| Formula | Space group | Case | Functional | Remark | Result | lab value |
|---|---|---|---|---|---|---|
| AsIn3PSb | No. 44 | (010) facet, 6.5 Å film | PBEsol+D3(BJ) | doubtful: it includes the strain energy of another functional's geometry | E_surf 0.8 J/m2 | - |
| ordered Si2.5Ge0.5C2 | No. 8 | Vac_Si (q = 0) center (site 4 of 5), 30-atom cell | DFT (r2SCAN) | - | mean density of states in a window of roughly ±0.4 eV centred on E_F 0.087 states/eV per atom | - |
| CoMn | No. 187 | (11-20) facet, 3.7 Å film | DFT (PBEsol) | doubtful | E_surf 3.7 J/m2 | - |
| indium monophosphide (InP) | No. 119 | Vac_P (q = 0) center, under +2% of biaxial strain in the (001) plane, 32-atom cell, In-rich | DFT (PBEsol) | doubtful | defect formation enthalpy ΔH_f 2.2 eV | - |
| ScGe2NbO8 | I-4 | neutral O vacancy (site 1 of 2), 24-atom cell, from the pure elements | optB88-vdW | doubtful: it includes the strain energy of another functional's geometry | defect formation enthalpy ΔH_f 3.6 eV | - |
| ordered Ge1.5Si1.5N4 | No. 174 | Sb_Ge center, 1 in 6 | DFT (PBEsol) | - | substitution energy 4.0 eV | - |
| magnesium silicon nitride (MgSiN2) | No. 166 | (11-20) facet, 8.5 Å film | HSE06@PBE | - | IP 5.5 eV | - |
| θ-tantalum(III) nitride | No. 187 | (11-20) facet, 5.9 Å film | DFT (LDA) | - | mean density of states in a window of roughly ±0.2 eV centred on E_F 0.553 states/eV per atom | - |
| Hf3ZrTi2N6 | C2/m | - | DFT (PBEsol) | - | mean density of states in a window of roughly ±0.4 eV centred on E_F 0.378 states/eV per atom | - |
| CuRh2 | No. 140 | - | DFT (PBE) | - | mean density of states in a window of roughly ±0.2 eV centred on E_F 1.377 states/eV per atom; spin polarization P close to the Fermi level -14.87 %; largest on-site spin moment 0.810 μB | - |
| wulfenite (PbMoO4) | I41/a | (001) surface, 6.0 Å film | DFT (PBE) | doubtful: it includes the strain energy of another functional's geometry | E_surf 0.3 J/m2 | - |
| InN4Sc2Y | No. 47 | - | DFT (LDA) | - | volume 12 Å^3/atom | - |
| LaPd2Sb2 | P4/nmm | (100) surface, 6.9 Å film | DFT (PBEsol) | - | work function Φ 4.1 eV | - |
| AsNb3 | No. 223 | Ge_As center, 25% Ge | PBEsol+SOC | - | mean density of states in a window of roughly ±0.4 eV centred on E_F 0.849 states/eV per atom | - |
| AgCaP | No. 189 | - | PET-OMat-S (machine-learned potential) | - | volume 20 Å^3/atom | volume 19.93 Å³/atom (diffraction) |
| C2TaZr | No. 123 | - | DFT (PBEsol) | - | density ρ 10.47 g cm⁻³; average nearest-neighbour interatomic distance 2.263 Å; average distance between Ta and its 6 nearest neighbours 2.273 Å; average distance between Zr and its 6 nearest neighbours 2.273 Å | - |